Calculated properties

Task: estimate the rMS-RPBEl result for Ti3Co2Cu (P4/mmm) (+1.5% biaxial strain in the (001) plane).
Answer: net moment 0.17 μB/atom

Q: What does r²SCAN give for tetragonal YTiS (P4/nmm)?
A: The net moment is 0.28 μB/atom.

Task: estimate the r²SCAN result for L21 MnCo2Al.
Answer: net moment 1.04 μB/atom
As measured, MnCo2Al (Fm-3m) has a saturation moment per atom of 0.99 μB (polycrystal, 5 K, SQUID magnetometry).

Task: estimate the WC result for gamma′-Ni4N (+2.4% equibiaxial strain in (001)).
Answer: net moment 0.29 μB/atom

Q: What does HSE06 give for tetragonal Sr2Mn2OSe2F2 (I4/mmm) (at 12 gigapascals)?
A: The net moment is 1.11 μB/atom.

Q: What does HSE06 give for hexagonal VAuGa (P-62m) (same cell size and shape as VIrGa)?
A: The net moment is 0.85 μB/atom.

Task: estimate the r²SCAN result for tetragonal Ni5Ag (P4/mmm).
Answer: net moment 0.59 μB/atom

Task: estimate the mBEEF result for tetragonal Ti4NbCo (P4/mmm).
Answer: net moment 0.09 μB/atom